| Crystal | Space group | Case | Theory | Remark | Result | measured |
|---|---|---|---|---|---|---|
| tetragonal YGaSi2 | P4/mmm, no. 123 | - | DFT-HSE06 | - | density of states within about 0.4 eV of the Fermi level 0.330 states/eV per atom; shear modulus (Hill average) 41.77 GPa; Young's modulus (Hill average) 107.5 GPa; elastic constant C11 127.6 GPa; elastic constant C12 58.44 GPa; elastic constant C13 66.04 GPa | - |
| FeCo2Al | Fm-3m | - | DFT-PBEsol | - | density of states within about 0.4 eV of the Fermi level 0.480 states/eV per atom; spin polarisation near the Fermi level -10.49 %; largest spin moment on one atom 2.683 μB | CoFe0.5Al0.5 (Pm-3m): ordered moment 2.68 μB (film, 10 nm, for Fe, 300 K, XMCD sum rules) |
| hexagonal MnS2 | P63/mmc, no. 194 | - | HLE17 | - | density of states within about 0.4 eV of the Fermi level 0.389 states/eV per atom; spin polarisation near the Fermi level 51.29 %; largest spin moment on one atom 3.408 μB | MnS2 (pyrite, Pa-3): ordered moment 5 μB (for Mn) |
| In2AsP | P4/mmm | 1 + 1 superlattice | DFT-PBEsol | - | density of states within about 0.4 eV of the Fermi level 0.509 states/eV per atom | - |
| monoclinic TlInSn2Bi2 | Pm, no. 6 | m/n superlattice, m = 2, n = 2 | DFT (LDA) | - | density of states within about 0.4 eV of the Fermi level 0.502 states/eV per atom | - |
| BaSrNi2Sn2 | P21/m | 2 + 2 superlattice | DFT-PBEsol | - | density of states within about 0.4 eV of the Fermi level 0.542 states/eV per atom | - |
| CuAuSn | I4/mmm | - | optB88-vdW | - | density of states within about 0.4 eV of the Fermi level 0.311 states/eV per atom | - |
| monoclinic CoIrNiPtCu6 | Pm, no. 6 | m/n superlattice, m = 1, n = 1 | DFT-HSE06 | - | density of states within about 0.4 eV of the Fermi level 0.323 states/eV per atom; spin polarisation near the Fermi level -16.74 %; largest spin moment on one atom 2.262 μB | - |
| monoclinic CoNiAlSi2 | P2/c, no. 13 | m/n superlattice, m = 2, n = 2 | DFT-PBEsol | - | density of states within about 0.4 eV of the Fermi level 0.228 states/eV per atom | - |
| monoclinic WV2Re2Al | Pm, no. 6 | m/n superlattice, m = 2, n = 2 | DFT-HSE06 | - | density of states within about 0.4 eV of the Fermi level 0.395 states/eV per atom | - |
| Ir4Co3Ni3 | Pmmn | 2 + 2 superlattice | DFT-r2SCAN | - | density of states within about 0.4 eV of the Fermi level 1.130 states/eV per atom; spin polarisation near the Fermi level -15.51 %; largest spin moment on one atom 1.962 μB | - |
| D022 NbAl3 | I4/mmm, no. 139 | - | DFT-r2SCAN | - | density of states within about 0.4 eV of the Fermi level 0.163 states/eV per atom | - |
| rhombohedral TiNi4 | R-3m, no. 166 | - | DFT-HSE06 | doubtful: the cell isn't fully relaxed | density of states within about 0.4 eV of the Fermi level 0.487 states/eV per atom; spin polarisation near the Fermi level -12.04 %; largest spin moment on one atom 0.976 μB | - |
| LaFePdSb2 | P4/nmm | - | LDA (VWN) | - | density of states within about 0.4 eV of the Fermi level 0.899 states/eV per atom | - |
| TiNbMoCu | Pmmm | 2 + 2 superlattice | DFT-r2SCAN | - | density of states within about 0.4 eV of the Fermi level 0.835 states/eV per atom | - |
| MnMoIr6 | P-3m1 | 2 + 2 superlattice | TM | - | density of states within about 0.4 eV of the Fermi level 0.795 states/eV per atom; spin polarisation near the Fermi level 41.78 %; largest spin moment on one atom 3.060 μB | - |
| tetragonal TaPd | P4/nmm, no. 129 | - | DFT-HSE06 | - | density of states within about 0.4 eV of the Fermi level 0.387 states/eV per atom | - |
| trigonal In2Al2N3As | P3m1, no. 156 | - | MS2 | - | density of states within about 0.4 eV of the Fermi level 0.073 states/eV per atom | - |
| tetragonal Co4Mn2GaSi | P4/mmm, no. 123 | m/n superlattice, m = 1, n = 1 | DFT-r2SCAN | - | density of states within about 0.4 eV of the Fermi level 0.448 states/eV per atom; spin polarisation near the Fermi level 49.91 %; largest spin moment on one atom 3.188 μB | - |
| orthorhombic Pd5Pt5Ru2 | Pmmm, no. 47 | m/n superlattice, m = 1, n = 1 | GAM | - | density of states within about 0.4 eV of the Fermi level 1.661 states/eV per atom | - |
| Cu3Ir | P63/mmc | - | rev-vdW-DF2 | - | density of states within about 0.4 eV of the Fermi level 0.903 states/eV per atom | - |
| orthorhombic LaCuHg2 | Cmcm, no. 63 | - | vdW-DF3-opt2 | - | density of states within about 0.4 eV of the Fermi level 0.652 states/eV per atom | - |
| cubic TaRuCoAl | F-43m, no. 216 | - | optB88-vdW | - | density of states within about 0.4 eV of the Fermi level 0.624 states/eV per atom; spin polarisation near the Fermi level 31.98 %; largest spin moment on one atom 0.742 μB | - |
| tetragonal Ti2Ta2GeSi | P4mm, no. 99 | - | DFT-r2SCAN | - | density of states within about 0.4 eV of the Fermi level 0.577 states/eV per atom | - |
| La2Y2GePTe2 | Cmm2 | 2 + 2 superlattice | DFT-PBEsol | - | density of states within about 0.4 eV of the Fermi level 0.349 states/eV per atom | - |
| CoInSn | P4/mbm | 1 + 1 superlattice | DFT (LDA) | - | density of states within about 0.4 eV of the Fermi level 0.745 states/eV per atom | - |
| hexagonal MoAl5 | P6322, no. 182 | - | DFT-PBEsol | - | density of states within about 0.4 eV of the Fermi level 0.200 states/eV per atom | - |
| tetragonal NiCu3 | I4/mmm, no. 139 | - | DFT-r2SCAN | - | density of states within about 0.4 eV of the Fermi level 0.452 states/eV per atom | - |
| LaCo2BC | I4mm | - | DFT-r2SCAN | - | density of states within about 0.4 eV of the Fermi level 0.404 states/eV per atom | - |
| Mg2TiVIr2Zn2 | P-4m2 | 1 + 1 superlattice | DFT-HSE06 | - | density of states within about 0.4 eV of the Fermi level 0.446 states/eV per atom | - |
| hexagonal Ni2B | P63/mmc, no. 194 | - | DFT-HSE06 | - | density of states within about 0.4 eV of the Fermi level 0.379 states/eV per atom | - |
| orthorhombic Pd3S | Cmcm, no. 63 | - | DFT-PBEsol | - | density of states within about 0.4 eV of the Fermi level 0.544 states/eV per atom | - |